Simulation summary

| formula | space group | case | method | remark | result | lab value |
|---|---|---|---|---|---|---|
| C₂Mo₂Ta | R3̄m, rhombohedral | - | optB88-vdW | doubtful: it includes the strain energy of another functional's geometry | formation energy -0.35 eV/atom | - |
| C₅GeSi₁₀ | P3m1, trigonal | - | r2SCAN | - | formation energy 0.61 eV/atom | - |
| alpha-F₂Kr | - | - | GLLB-SC | doubtful: the differences between the cells may be largely numerical noise or rounding | mean electron effective mass 3.09 m_e | - |
| CO₂ | P4₂/mnm, tetragonal | - | rev-vdW-DF2 | without LO-TO splitting | highest zone-center phonon frequency 2332 cm-1 | CO2 (alpha-CO2 (cubic), Pa-3): highest zone-centre phonon = 2344 cm⁻¹ (film, 65 K, infrared transmission spectroscopy) |
| Mg₆SrZn₄ | P6̄m2, hexagonal | - | HSE06 | - | volume 21.8 Å³/atom | - |
| Ag₆CaSi₂ | P4/mmm, tetragonal | - | r2SCAN | - | density of states within about 0.2 eV of the Fermi level 0.275 states/eV per atom; elastic constant C11 129.5 GPa; elastic constant C13 79.81 GPa; elastic constant C44 46.11 GPa | - |
| CdCr₂O₈Sr | I4̄m2, tetragonal | - | CAM-B3LYP+SOC | - | volume 14.3 Å³/atom | - |
| Ge2H4O2SSe | Pc | at 1 GPa | RS-DDH | - | calculated smallest direct gap 4.442 eV | - |
| In₃S₄ | Cmmm, orthorhombic | - | LDA+SOC | - | density of states within about 0.2 eV of the Fermi level 0.136 states/eV per atom | - |
| La3Rh2CdGa2 | Amm2 | - | PBEsol | - | volume 23.2 Å³/atom | - |
| C₇H₃F₂N | P2₁/m, monoclinic | under an applied pressure of 1 GPa | HSE06+D3(BJ) | doubtful | hole mass (harmonic mean over directions) 2.615 m_e | - |
| NbPt₂SSe₅ | Cm, monoclinic | - | LDA | - | density of states within about 0.2 eV of the Fermi level 0.442 states/eV per atom | - |